Simulation summary

Q: What does GGA-PBE give for Mg5AlIn in C2/m?
A: The DOS near EF (about ±0.4 eV) is 0.376 states/eV per atom and the E_mix (ref. Mg5In2 and Mg5Al2, both C2/m) is -2.688 meV atom⁻¹.

Task: estimate the PET-OMat-S (machine-learned potential) result for a (001)-oriented FeB-type hafnium monosilicide surface (5.2 Å thick film).
Answer: E_surf 2.20 J m⁻²

Task: estimate the PBE+D3(BJ) result for a nanosheet of ordered W0.5Mo0.5S2 in Cm (1 layer thick).
Answer: calculated lowest direct bandgap 1.815 eV
As measured, bulk W0.5Mo0.5S2 (alloy, P63/mmc) has a smallest direct gap of 1.92 eV (80 K, reflectance).

Task: estimate the LDA result for the (111) surface of alpha′-Ag3In in Pm-3m (9.6 Å film).
Answer: electron work function 4.67 eV

Task: estimate the SCAN result for a sheet of SnO in Pmn21 (1 layer).
Answer: electron affinity χ 2.83 eV
In the lab, SnO (P4/nmm) shows an electron affinity of 3.8 eV (printed film about 4 nm thick, UPS).

Task: estimate the SevenNet-0 (machine-learned potential) result for a (001)-oriented Ta2NbSi6 surface in C222 (19.7 Å thick film).
Answer: E_surf 1.56 J m⁻²

Task: estimate the r²SCAN result for YAl2InN4 in Pmmm.
Answer: calculated electronic band gap 1.47 eV

Task: estimate the GGA-PBEsol result for a (001)-oriented rock-salt tantalum carbide surface (8.9 Å thick film).
Answer: electron work function 3.81 eV
Experimentally, the (001) surface of TaC (Fm-3m) has a work function of 4.3 eV ((001) face, experiment quoted from Aizawa).

Task: estimate the optB88-vdW result for TiMoS4 in Cm.
Answer: DOS near EF (about ±0.4 eV) 0.303 states/eV per atom

Task: estimate the GGA-PBEsol result for a (001)-oriented rock-salt silver chloride surface in Fm-3m (8.2 Å thick film).
Answer: electron affinity χ 4.42 eV
When AgCl (Fm-3m) is measured, the electron affinity is 3 eV.

Task: estimate the GGA-PBE result for a neutral Sb-on-Al antisite (site 1 of 3) in In2Al3SbAs4 in P1 (30-atom cell, from the pure elements).
Answer: formation energy 1.95 eV

Task: estimate the GGA-PBE result for yttrium hexaboride in Pm-3m.
Answer: cell volume per atom 9.8 Å³ per atom

Task: estimate the r²SCAN+rVV10 result for W substituting for Nb in TaNbAl6 in P4/mmm (1 in 4) (remark: doubtful: it includes the strain energy of another functional's geometry).
Answer: substitution energy E_sub 1.33 eV

Q: What does PET-MAD-S 1.6 (machine-learned potential) give for Sn4Ge8SeS3Te8 in P3m1?
A: The arithmetic mean of the Voigt and Reuss shear moduli is 20.16 GPa, the VRH Young's modulus is 48.96 GPa, the second-order elastic constant C11 is 76.00 GPa, the second-order elastic constant C12 is 17.94 GPa, the second-order elastic constant C13 is 20.59 GPa and the second-order elastic constant C33 is 25.00 GPa.

Task: estimate the PET-OMat-S (machine-learned potential) result for a (010)-oriented Ti2CSi surface in Pmc21 (4.7 Å thick film).
Answer: E_surf 1.92 J m⁻²

Q: What does HSE06@PBE give for a (11-20)-oriented wurtzite aluminum phosphide surface in P63mc (17.4 Å thick film)?
A: The calculated electronic band gap is 2.56 eV.
In experiments on bulk AlP (zincblende, F-43m), the band gap is 2.41 eV (300 K, indirect).

Task: estimate the GGA-PBEsol result for the (100) surface of WGe2 in I4/mmm (5.0 Å film) (remark: doubtful).
Answer: DOS near EF (about ±0.2 eV) 0.508 states/eV per atom

Task: estimate the GGA-PBE result for a (110)-oriented RuIr surface in P4/mmm (5.7 Å thick film).
Answer: DOS near EF (about ±0.2 eV) 1.498 states/eV per atom

Task: estimate the r²SCAN result for a (001)-oriented fcc copper surface (19.6 Å thick film).
Answer: DOS near EF (about ±0.2 eV) 0.308 states/eV per atom

Task: estimate the PET-MAD-S 1.6 (machine-learned potential) result for Nb6Si2CN3 in Amm2.
Answer: cell volume per atom 13.0 Å³ per atom

Task: estimate the r²SCAN result for the point defect Sc_Y in YPt5 in P6/mmm (1 in every 6 substituted).
Answer: DOS near EF (about ±0.4 eV) 0.635 states/eV per atom

Q: What does GGA-PBEsol give for the (11-20) surface of Al2CO in P-6m2 (6.9 Å film)?
A: The E_surf is 1.31 J m⁻².

Task: estimate the GGA-PBE result for ordered In0.5Ga0.5As0.5Sb0.5 in R3m.
Answer: cell volume per atom 29.7 Å³ per atom

Task: estimate the rev-vdW-DF2 result for a nanosheet of PbSi4C4Sn in R3m (1 layer thick).
Answer: cleavage energy Ecl 0.52 J m⁻²